DFT results

compound; space group; case; method; remark; result; lab value
CsK; P4/mmm; -; MS2; doubtful: it relaxed to a cell whose proportions differ from the given one's by over 8%; energy of formation 0.0 eV/atom; -
pyrite-type platinum diantimonide; Pa-3, cubic; -; PET-MAD-S 1.6 (machine-learned potential); -; energy of formation -0.5 eV/atom; formation enthalpy -161 kJ/mol, or -0.556 eV per atom (at 298 K, by direct synthesis calorimetry)
zinc-blende gallium(III) arsenide(110); F-43m, cubic; 22.4 Å slab; LDA; -; electron affinity 4.7 eV; electron affinity 4.07 eV (single crystal, (110) face, photoelectric threshold minus gap)
Ca3P2O8; R-3m; -; GGA-PBEsol; -; mean electron mass 0.53 m_e; -